Calculated properties

[LAK] monoclinic K2O4W (space group C2/m, no. 12): lattice constant a = 12.321 Å, lattice constant b = 6.049 Å, lattice constant c = 7.508 Å, cell angle β = 115.80 degrees [lab value: a = 12.39, b = 6.105, c = 7.56 Å (crystal structure determination, on the paper's own axes)]
[TASK] Li2In2GeS6 (space group Cc), on the r2SCAN structure: calculated band gap = 3.24 eV [lab value: band gap 3.45 eV]
[HSE06] orthorhombic EuMnO3 (space group Pnma, no. 62): volume = 11.7 Å³ per atom [lab value: volume 11.67 Å³/atom (diffraction)]
[BEEF-vdW] double perovskite BiCl6Cs2Na: formation energy = -1.80 eV per atom
[HSEsol] cubic B6La (space group Pm-3m, no. 221): calculated band gap = 0.00 eV
[HSE06] wurtzite-derived BeN2Si: calculated least direct gap = 6.66 eV
[rVV10] hcp CrH: bulk modulus = 245 GPa [lab value: bulk modulus 248 GPa (298 K, DAC XRD compression)]
[revPBE] orthorhombic ISSc (space group Pmmn, no. 59) (remark: it relaxed far from the starting structure): formation energy = -1.63 eV per atom
[LDA] orthorhombic Br3CsPb (remark: it relaxed far from the starting structure): bulk modulus = 20 GPa [lab value: bulk modulus 15 GPa (orange 3D perovskite, single crystal, high-pressure single-crystal XRD)]
[r²SCAN0] cubic SZn: bulk modulus = 81 GPa [lab value: bulk modulus 77.6 GPa (zincblende)]
[BLYP] K2AgVS4 (space group Fddd): formation energy = -1.07 eV per atom
[revPBE+D3] cubic NNb: volume = 10.4 Å³ per atom [lab value: volume 10.47 Å³/atom (diffraction)]
[PBE0] monoclinic BLiO3Sr (space group P2_1/c, no. 14): formation energy = -2.75 eV per atom
[B3LYP] hexagonal BaMnO3 (space group P6_3mc, no. 186): volume = 14.1 Å³ per atom [lab value: BaMnO3 (P63/mmc): volume 13.03 Å³/atom (diffraction)]
[HSE06] auricupride (AuCu3): isotropic shear modulus = 42.7 GPa, isotropic Young's modulus = 116 GPa, isotropic Poisson's ratio = 0.357, elastic constant C11 = 164 GPa, elastic constant C12 = 121 GPa, elastic constant C13 = 121 GPa [lab value: C11 190.7 GPa (single crystal), C12 138.3 GPa (fcc, single crystal, ordered); AuCu3 (fcc, Fm-3m): Young's modulus 114.74 GPa (polycrystal)]
[BEEF-vdW] Hf3Ge2 (space group P4/mbm): formation energy = -0.65 eV per atom
[MACE-MPA-0 (a learned potential that was trained on PBE), at its own relaxed structure and not DFT's] sphalerite SeZn: volume = 23.7 Å³ per atom [lab value: volume 22.76 Å³/atom (diffraction)]
[MACE-MPA-0 (a learned potential that was trained on PBE), at its own relaxed structure and not DFT's] hexagonal Mn2Nb (space group P6_3/mmc, no. 194): volume = 13.2 Å³ per atom
[HSE06] rhombohedral InNaSe2 (space group R-3m, no. 166): lattice constant a = 3.995 Å, lattice constant c = 20.949 Å [lab value: a = 3.972, c = 20.89 Å (powder, X-ray diffraction)]
[r²SCAN+rVV10] orthorhombic FeO4S (space group Pnma, no. 62): lattice constant a = 8.704 Å, lattice constant b = 6.721 Å, lattice constant c = 4.762 Å [lab value: a = 8.704, b = 6.801, c = 4.787 Å (293 K, diffraction, on the paper's own axes)]
[rVV10] anglesite (O4PbS): volume = 13.6 Å³ per atom
[LDA] rock-salt LaS (space group Fm-3m, no. 225) (remark: the same as its TO mode, since it is a metal in this method): LO phonon at Γ = 275 cm⁻¹
[BEEF-vdW] smithsonite (ZnCO3) (space group R-3c): volume = 9.9 Å³ per atom [lab value: volume 9.39 Å³/atom (diffraction)]
[r²SCANh] PtAs2 (space group Pa-3): lattice constant a = 5.986 Å [lab value: a = 5.967 Å (pyrite type, X-ray diffraction)]